{"formula": "ordered GaAs0.25Sb0.75", "sg": "Pmm2", "xc": "HSE06", "V/N [Å³ per atom]": 27.3}
{"formula": "Ta2Se", "sg": "P4/nmm", "xc": "LDA", "V/N [Å³ per atom]": 17.9, "measured": "volume 18.67 Å³/atom (diffraction)"}
{"formula": "AcCsSeTe", "sg": "R3m", "case": "-2.4% uniaxial strain parallel to [0001]", "xc": "r²SCAN", "lowest optical-branch frequency at the BZ center (negative for an imaginary mode) [1/cm]": 51.12}
{"formula": "Al2Hf", "sg": "Cmmm", "xc": "SevenNet-l3i5 (machine-learned potential)", "V/N [Å³ per atom]": 17.8}
{"formula": "NaHSe", "sg": "C2", "xc": "PBEsol", "total (electronic + ionic) dielectric constant": 5.0}
{"formula": "Mg4Te3S", "sg": "Cm", "xc": "HSE06", "V/N [Å³ per atom]": 30.6}
{"formula": "SiSSe", "sg": "Ima2", "xc": "evGW@r2SCAN", "calculated min. direct gap [eV]": 5.187}
{"formula": "NbW4Mo", "sg": "C2/m", "case": "+3% uniaxial strain along [010]", "xc": "r²SCAN", "longest center-to-vertex distance in the Nb coordination polyhedron [Å]": 2.817, "average transverse strain [%]": -0.858}
{"formula": "CoPt2Ni", "sg": "P4/mmm", "xc": "HSE06", "near-Fermi-level density of states (DOS, window half-width ≈ 0.4 eV) [states/eV per atom]": 0.419, "spin polarisation of the electronic states near the Fermi level [%]": -51.38, "highest spin magnetic moment among all atomic sites [Bohr magnetons]": 2.414}
{"formula": "Ge4SnSSe4", "sg": "R3m", "xc": "PET-MAD-S 1.6 (machine-learned potential)", "remark": "without LO-TO splitting", "ω_max(Γ) [1/cm]": 261}
{"formula": "Nb2LuK3O8", "sg": "P-3m1", "xc": "r²SCAN", "calculated min. direct gap [eV]": 4.949}
{"formula": "HgNaFrS2", "sg": "I-4m2", "xc": "PBEsol", "formation energy per atom [eV/atom]": -0.81}
{"formula": "Sc3S4", "sg": "I4/mmm", "xc": "r²SCAN", "300 K lattice-scattering resistivity in the basal plane [uOhm cm]": 24.23, "phonon contribution to the c-axis resistivity at 300 K [uOhm cm]": 30.77, "electron-phonon coupling constant λ": 0.258, "average distance an electron travels between collisions at 300 K [nm]": 9.195}
{"formula": "HfGaAl", "sg": "P4/nmm", "xc": "PBEsol", "intrinsic resistivity at 300 K [uOhm cm]": 22.7}
{"formula": "CaBi2SnO6", "sg": "R3", "case": "+1% uniaxial strain along [11-20]", "xc": "AM05", "calculated Eg [eV]": 3.05}
{"formula": "YCsSeTe", "sg": "R3m", "xc": "PET-MAD-S 1.6 (machine-learned potential)", "V/N [Å³ per atom]": 36.1}
{"formula": "K3Br2ClF6", "sg": "C2/m", "xc": "HSE06", "calculated Eg [eV]": 4.65}
{"formula": "Bi2SnAu3", "sg": "I4/mmm", "xc": "r²SCAN", "lowest optical-branch frequency at the BZ center (negative for an imaginary mode) [1/cm]": 19.27}
{"formula": "FeLaGe", "sg": "I4_1md", "xc": "PET-OMat-S (machine-learned potential)", "remark": "not the ground state", "V/N [Å³ per atom]": 22.0}
{"formula": "Ga2CdO4", "sg": "P-42m", "xc": "HSE06", "calculated Eg [eV]": 3.14, "measured": "Ga2CdO4 (Fd-3m): band gap 3.5 eV (powder, diffuse reflectance)"}
{"formula": "Sn2GaMgBa", "sg": "I-4m2", "xc": "PBEsol", "remark": "without LO-TO splitting", "ω_max(Γ) [1/cm]": 220}
{"formula": "Y4HfRu", "sg": "P4/mmm", "xc": "r²SCAN", "c-axis resistivity–mean free path product [10⁻¹⁶ Ω m²]": 21.10}
{"formula": "AlGaSe2", "sg": "Cm", "xc": "r2SCAN+D3(BJ)", "remark": "doubtful", "effective mass of electrons [m_e]": 0.32}
{"formula": "BaSr4N2Se2", "sg": "C2/m", "case": "on the lattice of BaSr4N2S2", "xc": "HSE06", "calculated min. direct gap [eV]": 1.746}